Simulation summary

Within PET-OMat-S (machine-learned potential), Fe2NiZnC (P4/mmm) is found to have a volume per atom of 10.6 Å^3/atom.

Sn2GeSi (I-42d, #122) was studied in HSE, where its volume per atom equals 27.9 Å^3/atom.

In the lab, NbSe2 (P-6m2) shows a volume of 22.24 Å³/atom (diffraction). 1T-NbSe2 was studied in rVV10, where its volume per atom equals 22.7 Å^3/atom.

KCd2InSe4 (potassium cadmium indium selenide) (I-42m, #121) was studied in MS0 (remark: doubtful: it relaxed to a cell whose proportions differ from the given one's by over 8%), where its volume per atom equals 31.8 Å^3/atom.

Within PET-OMat-S (machine-learned potential), Cd2SSe (Pmn2_1, #31) is found to have a volume per atom of 28.0 Å^3/atom.

HfTiSi (I4/mmm) was studied in optB88-vdW, where its volume per atom equals 17.2 Å^3/atom.

the Mg-Ce-Sn compound MgCeSn (I4/mmm, #139) ((100) in-plane biaxial strain of +2%) was studied in PET-OMat-S (machine-learned potential), where its volume per atom equals 28.5 Å^3/atom.

Within PET-MAD-S 1.6 (machine-learned potential), V2In2N (vanadium indium nitride) (R-3m, #166) is found to have a volume per atom of 15.5 Å^3/atom.

Ga4SiO8 (C2/m) (+4.5% biaxial strain in the (001) plane) was studied in r²SCAN, where its volume per atom equals 11.1 Å^3/atom.

Within HSE, Ga5P2As2Sb (R3m) is found to have a volume per atom of 23.0 Å^3/atom.

ScZrSiGeAs2 (Pmm2, #25) was studied in PET-MAD-S 1.6 (machine-learned potential), where its volume per atom equals 18.7 Å^3/atom.

Within AM05, the Pt-Zn compound PtZn2 (P-3m1, #164) is found to have a volume per atom of 14.1 Å^3/atom.